r2SCAN+D3(BJ) gives Mo3 Nb1 S2 Se6 [P3m1] a calculated band gap of 0.00 eV.
DFT (r2SCAN) gives Cd1 Mg2 O4 Zn1 [P4̄m2] (uniaxial strain ∥ [001]: +1%, transverse dimensions constant) a calculated minimum direct energy gap of 1.813 eV.
PET-OMat-S (machine-learned potential) gives Cu1 Ga1 Hg2 S1 Se1 Te2 [P1] an enthalpy of formation of -0.26 eV/atom.
DFT-PBEsol gives Au5 V1 [P2/m] (+1.5% (001) biaxial strain, out-of-plane dimension fixed) a magnetic moment of 0.00 μB/atom.
DFT (r2SCAN) gives CuHfO3 [R3c] a V/N of 11.3 A^3/atom.
r2SCAN+D4 predicts that Cu1 F6 Ga1 Li2 [C2/m] has a calculated minimum direct energy gap of 2.973 eV.
DFT-PBEsol predicts that Ga1 Zr3 [P6₃/mmc] has a frequency of the lowest Γ-point optical mode (negative values denote imaginary frequencies) of 78.38 cm⁻¹.
DFT-PBEsol predicts that Ta3Nb3Cd3Ag [Amm2] has a V/N of 18.3 A^3/atom.
DFT (LDA) predicts that As1 Au3 K1 Na2 Sb1 [R3m] has an enthalpy of formation of -0.38 eV/atom.
Experimentally, Se2 Zr1 (P-3m1) at ambient pressure has a smallest direct gap of 1.61 eV. SOGGA11 predicts that Se2 Zr1 [R3̄m] (1 GPa) has a calculated minimum direct energy gap of 1.192 eV.
hybrid DFT (HSE06) gives C3 Cr2 Ta2 [C2/m] (under biaxial strain of +2% in the (010) plane) a V/N of 11.0 A^3/atom.
DFT (r2SCAN) predicts that CsRbInGaO4 [I-4] has a V/N of 18.7 A^3/atom.
DFT (r2SCAN) gives Ta1 V5 W2 [I4/mmm] a crystallographic density Dx of 11.52 g cm⁻³, a nearest-neighbor distance averaged over all atoms of 2.659 Å, a unit cell dimension a of 6.146 Å, a lattice parameter c of 6.132 Å and an average distance from the Ta site to its 8 nearest neighbors of 2.659 Å.
rVV10 gives HfPt3S8 [P-3m1] a calculated minimum direct energy gap of 0.942 eV.
DFT (r2SCAN) gives Bi2O2S [C2/c] a V/N of 19.4 A^3/atom.
Measurements on Ir1 Mo1 (Pmma) find a volume of 14.64 Å³/atom (diffraction). hybrid DFT (HSE06) gives Ir1 Mo1 [Cmmm] a V/N of 14.7 A^3/atom.
r2SCAN0 predicts that Li3NbSeTe3 [R3m] has a calculated minimum direct energy gap of 1.846 eV.
DFT (LDA) predicts that Cr1 Cu1 Se2 [R3m] has a magnetic moment of 0.75 μB/atom.
OFR2 gives B2 Ta1 Ti1 [Amm2] a density of states within about 0.2 eV of the Fermi energy of 0.382 states/eV per atom and an average band velocity magnitude at EF of 4.661 10⁵ m/s.
hybrid DFT (HSE06) predicts that Pb2CdSnSe4 [R3m] (+1.6% uniaxial strain along [0001]) has a frequency of the lowest Γ-point optical mode (negative values denote imaginary frequencies) of 32.48 cm⁻¹.
PET-OMat-S (machine-learned potential) gives O8 Pb1 Si2 Sn1 [Cmmm] a V/N of 10.7 A^3/atom.
SOGGA predicts that ordered Sr₀.₇₅Ca₀.₂₅Cl₂ [I4/mmm] has an enthalpy of formation of -2.47 eV/atom.
r2SCAN+rVV10 gives Cl6 Ge2 Sr1 [C2/m] a V/N of 26.7 A^3/atom.
Measurements on unstrained Nb4N5 (I4/m) find a volume of 11.28 Å³/atom (diffraction). PET-MAD-S 1.6 (machine-learned potential) predicts that Nb4N5 [I4/m] (+1.6% biaxial strain in the (001) plane) has a V/N of 11.5 A^3/atom.
HSEsol predicts that Ir2 Sm1 Sn2 [I4/mmm] has a V/N of 21.5 A^3/atom.
DFT (r2SCAN) gives Al1 As2 Ga3 Sb2 [R3m] (uniaxial strain ∥ [11̄00]: +2%, transverse dimensions constant) (remark: without LO-TO splitting) a highest optical phonon frequency at Γ of 355 cm⁻¹.
DFT-PBEsol predicts that N4 Nb2 W1 Zr1 [P3m1] has an enthalpy of formation of -1.15 eV/atom.
DFT-PBEsol gives LaZrCu2Sb2 [P-3m1] a C44 of 70.65 GPa, an orientationally averaged unscreened plasma frequency of 2.967 eV, a bare in-plane plasma frequency ωp,ab of 2.881 eV, a c-axis unscreened plasma energy of 3.134 eV, a ρ0λ averaged over transport directions of 24.16 10⁻¹⁶ Ω m² and a bulk resistivity × MFP, basal plane of 25.83 10⁻¹⁶ Ω m².
DFT-PBEsol predicts that Sc1 Ti7 [P6̄m2] has a density of states within about 0.4 eV of the Fermi energy of 1.172 states/eV per atom, a mixing energy relative to Ti and Sc in the P63/mmc structure of 27.74 meV per atom, a G_Hill of 51.75 GPa, an isotropic Young's modulus in the Voigt–Reuss–Hill (VRH) scheme of 133.9 GPa, a highest zone-center phonon frequency of the computed cell of 272.6 cm⁻¹ and a Poisson's ratio (Hill) of 0.294.
HSEsol predicts that Ga3Al2AsSb4 [Imm2] (+0.75% uniaxial strain along [010]) has a calculated minimum direct energy gap of 0.891 eV.
HSEsol predicts that Ag1 Cl3 Pb1 [Pm] has a highest zone-center phonon frequency of the computed cell of 231.8 cm⁻¹.
AM05 gives As2 Ga2 In5 P5 [R3m] (remark: doubtful: the gap is so narrow that the bands may be crossed or inverted) a calculated minimum direct energy gap of 0.139 eV.